L21 GeRu₂Ti
functional: r2SCAN-L
lattice parameter a: 6.065 Å
measured: a = 6.034 Å (polycrystal, 300 K, powder X-ray diffraction)

NdPO4 (P21/c)
functional: vdW-DF-cx
lattice parameter a: 6.392 Å
unit-cell edge length b: 6.963 Å
c-axis lattice parameter: 8.133 Å
lattice angle β: 126.26 °
measured: b = 6.956 Å (powder X-ray diffraction, on the paper's own axes)

AlB2-type YB2 (P6/mmm)
functional: vdW-DF2
lattice parameter a: 3.323 Å
c-axis lattice parameter: 3.933 Å
measured: a = 3.298, c = 3.843 Å (hexagonal)

zinc-blende BP (F-43m)
functional: r2SCAN
lattice parameter a: 4.537 Å
measured: a = 4.538 Å (zincblende, 298 K)

BPt₂ (P6₃/mmc, #194)
functional: PBE
lattice parameter a: 2.941 Å
c-axis lattice parameter: 10.417 Å

ZrIr (Pm-3m)
functional: PBE
lattice parameter a: 3.305 Å
measured: a = 3.318 Å (B2)

I₄SeTl₆ (P4/mnc, #128)
functional: vdW-DF2
lattice parameter a: 9.737 Å
c-axis lattice parameter: 10.197 Å
measured: a = 9.178, c = 9.675 Å (diffraction)

Cs₂In₂O₁₆Te₆ (P1̄, #2)
functional: MS2
lattice parameter a: 5.808 Å
unit-cell edge length b: 7.919 Å
c-axis lattice parameter: 11.262 Å
angle between the b and c axes: 78.39 °
lattice angle β: 89.62 °
γ: 71.30 °